First-principles data

We ran PBEsol on fluorite-type RaF2 and found that its cell volume per atom is 21.1 A^3/atom. Experimentally, it has a volume of 21.52 Å³/atom (diffraction). We ran rVV10 on a neutral Nb-on-Te antisite (NbTe) (site 4 of 8) in trigonal NbW2MoTe8 [P3m1, trigonal] (36-atom host supercell) and found that its D(E) averaged from about 0.4 eV below to about 0.4 eV above E_F is 0.363 states/eV per atom. We ran PBEsol on a tetragonal TaNbSn(110) slab [I4mm, tetragonal] (film 12.4 angstroms in thickness) and found that its D(E) averaged from about 0.2 eV below to about 0.2 eV above E_F is 1.080 states/eV per atom. We ran PBEsol on a (110) slab of K2CuO2 (around 11 Å in thickness, indices relative to the ordered structure's axes) and found that its net spin moment is 0.20 μ_B/atom. When orthorhombic Ca2PtO4 [Pbam, orthorhombic] is calculated with r2SCAN, the enthalpy of formation is -2.21 eV atom⁻¹. We ran r2SCAN on a tetragonal B3N2P(100) slab [I-4m2, tetragonal] (film 4.2 angstroms in thickness) and found that its calculated band-gap energy is 0.00 eV. We ran r²SCAN-L on monoclinic Ti3Si5Ge [C2, monoclinic] (remark: doubtful: it includes the strain energy of another functional's geometry) and found that its mixing energy relative to TiSi2 and TiGe2 in the P6222 structure is 12.88 meV per atom. We ran WC on the (10-10) surface of Pd6Cu2Ge [P-62m] (18.8 Å film) and found that its electron work function is 4.81 eV. When tetragonal SrIrSi [P4/nmm, tetragonal] is calculated with PBEsol, the B_0 is 44 GPa. When tetragonal FeRuCo4Ga8 [P4/mmm, tetragonal] is calculated with r2SCAN (remark: doubtful), the calculated band-gap energy is 0.00 eV. When Sr on the Ca site (SrCa) in tetragonal Ca2IrSn8 [P4/mmm, tetragonal] (1 out of 8) is calculated with mBEEF (remark: doubtful: it includes the strain energy of another functional's geometry), the ΔE_sub is 0.00 eV. When a tetragonal Fe2CoNi4(110) slab [I4/mmm, tetragonal] (film 3.5 angstroms in thickness) is calculated with PBEsol, the net spin moment is 1.47 μ_B/atom. We ran PBEsol on Nb on the In site (NbIn) in rocksalt InAs (1 out of 16) (remark: doubtful) and found that its ΔE_sub is -0.39 eV. When MnFe4PdNi4 [P4mm] is calculated with SevenNet-0 (machine-learned potential), the elastic stiffness c44 is 83.10 GPa and the ν_H is 0.356. We ran LDA on a rhombohedral MgSc2O(11-20) slab [R3m, rhombohedral] (film 9.6 angstroms in thickness) and found that its D(E) averaged from about 0.2 eV below to about 0.2 eV above E_F is 0.943 states/eV per atom. We ran r2SCAN on a tetragonal Ti3TaRu4(110) slab [P4/mmm, tetragonal] (film 8.7 angstroms in thickness) and found that its surface energy σ is 2.63 J/m2. We ran HSE06 on a tetragonal SrPbSe2(110) slab [P4/mmm, tetragonal] (film 9.2 angstroms in thickness) (remark: doubtful) and found that its surface energy σ is 0.24 J/m2. We ran PBEsol+DMFT on Mn [I-43m] and found that its largest screened d-shell local moment in the paramagnetic phase is 1.989 Bohr magnetons and its largest equal-time local magnetic moment of any d shell is 2.757 Bohr magnetons. When a neutral Ca-on-Se antisite (CaSe) (next to 6 La) in cubic CaLa3Se4 [Pm-3m, cubic] (32-site supercell, all Δμ = 0 relative to the elemental phases) is calculated with r2SCAN, the formation energy E_f is 7.60 eV. We ran LDA on tetragonal Mg4SeSTe2 [I-4, tetragonal] and found that its hole effective mass (harmonic mean over directions) is 0.617 m_0. We ran MACE-MPA-0+D3(BJ) (machine-learned potential) on triclinic Au4In4Te3Se5 [P1, triclinic] and found that its B_0 is 28 GPa. We ran PBEsol+D3(BJ) on a tetragonal Na5HCl4(100) slab [I4/mmm, tetragonal] (film 7.8 angstroms in thickness) and found that its valence band maximum below the vacuum level is 5.22 eV. When a two-dimensional (2D) nanosheet of rhombohedral Ca2HgI4 [R-3m, rhombohedral] (1 layer thick) is calculated with r2SCAN (remark: doubtful: it includes the strain energy of another functional's geometry), the enthalpy of formation is -1.68 eV atom⁻¹. When Pb on the Mo site (PbMo) (6-fold site) in monoclinic ordered W0.5Mo4.5Ge3 [C2, monoclinic] (1 out of 18) is calculated with r2SCAN, the ΔE_sub is 4.41 eV.